* Mn₃SnGe₂ [P6/mmm, no. 191], silicon replacing germanium, on 1 of 12 sublattice sites: r2SCAN meta-GGA cell parameter a 5.274 Å, length of lattice vector c 4.007 Å, average of the 6 shortest interatomic distances from the doping site 2.486 Å, relative change in volume per atom -0.480 %
* rhombohedral barium bismuthate [R3̄, no. 148], iridium replacing bismuth (site 2 of 2), on 1 of 8 sublattice sites: r²SCAN+D3(BJ) substitutional energy 1.1 eV
* Al₅P₂AsSb₂ [Cm, no. 8]: HSE06 hybrid DFT calculated widest band gap in the vicinity of the Fermi level 0.953 eV, calculated energy separation between the highest filled and lowest empty states 0.953 eV
* CaMg₂CdTe₂Se₂ [I4/mmm, no. 139]: DFT (PBEsol) θ_D^el 277.9 K
* NbCr2 [P63/mmc], (10-10) surface, 4.2 Å film: DFT (PBEsol) calculated bandgap 0.0 eV
* Fe6CoNi [R-3m], neutral Fe vacancy (next to 1 Co, 4 Fe and 3 Ni), 32-atom cell: r²SCAN+rVV10 DOS within ~0.4 eV of E_F 0.505 states/eV per atom, near-E_F spin polarization -47.33 %, total spin magnetic moment of the cell 73.86 Bohr magnetons, maximum local spin moment 3.057 Bohr magnetons
* Zr₃Nb₂N₅ [C2/m, no. 12], (100) surface, film thickness 13.8 Å: r²SCAN+SOC DOS within ~0.2 eV of E_F 0.401 states/eV per atom
* silver orthoarsenate [R3c, no. 161], cadmium replacing silver, on 1 of 12 sublattice sites: HSE06 hybrid DFT calculated widest band gap in the vicinity of the Fermi level 0.902 eV, calculated energy separation between the highest filled and lowest empty states 0.000 eV; vs measured: undoped Ag3AsO4 (P-43n): band gap = 1.6 eV (powder)
* RhSb₃S₈ [R3̄m, no. 166], isolated sheet, 2-layer: r²SCAN+D3(BJ) cleavage energy 0.4 J/m^2
* LaPdGa₅ [P4/mmm, no. 123]: DFT (PBEsol) DOS within ~0.4 eV of E_F 0.416 states/eV per atom
* InCoTiSe₃ [P2₁/m, no. 11], neutral vacant indium site, 36-atom supercell, elemental reference states: HSE06 hybrid DFT (remark: doubtful: it includes the strain energy of another functional's geometry) formation energy E_f -0.1 eV
* Ga₃AlP₂As₂ [Amm2, no. 38], silicon replacing arsenic, on 1 of 8 sublattice sites: mTASK calculated widest band gap in the vicinity of the Fermi level 1.948 eV, calculated energy separation between the highest filled and lowest empty states 0.000 eV
* VPt₂SSe₅ [Cm, no. 8], isolated sheet, 2-layer: r2SCAN meta-GGA (remark: doubtful) ionization energy 5.5 eV
* SrLaIr [P3m1, no. 156], neutral lanthanum on the iridium site, 27-atom supercell, elemental reference states: r²SCAN+SOC (remark: doubtful: it includes the strain energy of another functional's geometry) formation energy E_f 1.8 eV
* YTaN₂O [Pmc2₁, no. 26], neutral vacant oxygen site, 40-atom supercell, elemental reference states: TM (remark: doubtful: it includes the strain energy of another functional's geometry) formation energy E_f 5.2 eV
* Sb2S2Se [C2/m], P substituting for S (3-fold site), 1 in 12: MS1 (remark: doubtful: it includes the strain energy of another functional's geometry) substitutional energy 1.5 eV